Q: What does DFT (PBEsol) give for BaMoP2O8 (C2/m) (-2% uniaxial strain along [001])?
A: The average volume per atom is 14.1 Å3/atom.
Measurements on unstrained BaMoP2O8 (C2/m) find a volume of 14.06 Å³/atom (diffraction).

Task: estimate the DFT (PBEsol) result for Al₂O₃ (R-3) (+0.8% biaxial strain in the (0001) plane).
Answer: average volume per atom 9.2 Å3/atom
Experiment gives unstrained Al2O3 (R-3c) a volume of 8.47 Å³/atom (diffraction).

Q: What does DFT (PBEsol) give for Fe₂ZnS₄ (Fd-3m)?
A: The average volume per atom is 15.4 Å3/atom.

Q: What does DFT (PBE) give for ordered In₀.₈Al₀.₂Sb (R3m)?
A: The average volume per atom is 35.2 Å3/atom.

Q: What does PET-OMAD-S (machine-learned potential) give for Zn₃Zr (I4/mmm)?
A: The average volume per atom is 16.0 Å3/atom.

Q: What does DFT (PBEsol) give for NiAgAsCl (R3m)?
A: The average volume per atom is 17.3 Å3/atom.

Q: What does MACE-MPA-0 (machine-learned potential) give for InCuAg (I4mm)?
A: The average volume per atom is 17.4 Å3/atom.

Q: What does DFT (PBEsol) give for Mg2SSe (P-4m2) (+2% biaxial strain in the (001) plane)?
A: The average volume per atom is 24.5 Å3/atom.

Q: What does DFT-LDA give for KHF₂ (I4/mcm) (-1.2% biaxial strain in the (110) plane)?
A: The average volume per atom is 11.9 Å3/atom.
Experiment gives unstrained KHF2 (I4/mcm) a volume of 13.68 Å³/atom (diffraction).

Q: What does PET-OMAD-S+D3(BJ) (machine-learned potential) give for ordered AlAs₀.₅Sb₀.₅ (P-4m2)?
A: The average volume per atom is 25.1 Å3/atom.

Task: estimate the DFT (PBE) result for HfNb2MoN4 (Cm) (-1.5% uniaxial strain along [001]).
Answer: average volume per atom 10.7 Å3/atom

Task: estimate the DFT (PBE) result for ordered CdS₀.₈Se₀.₂ (I4/mmm).
Answer: average volume per atom 21.6 Å3/atom

Q: What does MACE-MPA-0 (machine-learned potential) give for NiCoFe (P3m1)?
A: The average volume per atom is 11.3 Å3/atom.

Q: What does DFT (PBEsol) give for Ga₄Cr (Im-3m)?
A: The average volume per atom is 17.4 Å3/atom.

Q: What does MACE-MPA-0 (machine-learned potential) give for CoPtLu₂C₂ (Pmmm)?
A: The average volume per atom is 15.2 Å3/atom.

Q: What does DFT (PBE) give for ordered Ta₀.₄Nb₀.₆N (P-6m2) (-0.75% biaxial strain in the (0001) plane)?
A: The average volume per atom is 10.8 Å3/atom.

Task: estimate the DFT (PBEsol) result for Ga₃N₂P (P3m1) (-1.2% biaxial strain in the (0001) plane).
Answer: average volume per atom 13.7 Å3/atom

Q: What does DFT (PBE) give for Sn₂Cu₂La (P4/nmm) (+4.5% uniaxial strain along [001])?
A: The average volume per atom is 22.2 Å3/atom.
When unstrained Sn2Cu2La (P4/nmm) is measured, the volume is 20.94 Å³/atom (diffraction).

Task: estimate the PET-MAD-S 1.6+D3(BJ) (machine-learned potential) result for AlLiO₂ (P4₁2₁2) (-1.6% biaxial strain in the (001) plane).
Answer: average volume per atom 10.0 Å3/atom
Experimentally, unstrained AlLiO2 (P41212) has a volume of 10.43 Å³/atom (345 K, diffraction).

Task: estimate the MACE-MPA-0+D3(BJ) (machine-learned potential) result for Al4Se3S (P3m1).
Answer: average volume per atom 24.0 Å3/atom

Task: estimate the DFT (PBE) result for MgTi11Si8 (P4/m).
Answer: average volume per atom 15.4 Å3/atom

Task: estimate the DFT (PBE) result for ordered Hf₀.₄Zr₀.₆N (R-3m).
Answer: average volume per atom 12.0 Å3/atom

Q: What does revPBE+D3(BJ) give for BiLa₂MgO₆ (R-3)?
A: The average volume per atom is 14.4 Å3/atom.

Q: What does r2SCAN meta-GGA give for NiCo₃Si₄ (R3) (at 6 GPa)?
A: The average volume per atom is 10.4 Å3/atom.

Task: estimate the DFT-LDA result for MoSSe (P-6m2) (-2.25% biaxial strain in the (0001) plane).
Answer: average volume per atom 17.6 Å3/atom

Q: What does DFT (PBE) give for HgTe (F-43m)?
A: The average volume per atom is 36.7 Å3/atom.
As measured, it has a volume of 33.85 Å³/atom (diffraction).

Task: estimate the DFT-LDA result for PbZrSrBaO₆ (Pmmm).
Answer: average volume per atom 14.5 Å3/atom

Task: estimate the vdW-DF-C09 result for BiCuO₂ (Immm).
Answer: average volume per atom 16.4 Å3/atom

Task: estimate the DFT (PBE) result for Mo2N (R-3m).
Answer: average volume per atom 12.2 Å3/atom
In experiments on Mo2N (I41/amd), the volume is 11.76 Å³/atom (diffraction).

Task: estimate the DFT (PBE) result for NbP (I41md) (+1.6% biaxial strain in the (001) plane).
Answer: average volume per atom 16.3 Å3/atom

Task: estimate the DFT (PBE) result for Ga₂In₂Sb₃P (R3m) (-1% biaxial strain in the (0001) plane).
Answer: average volume per atom 30.4 Å3/atom

Q: What does DFT (PBEsol) give for ZnCoS₂ (Cm)?
A: The average volume per atom is 17.5 Å3/atom.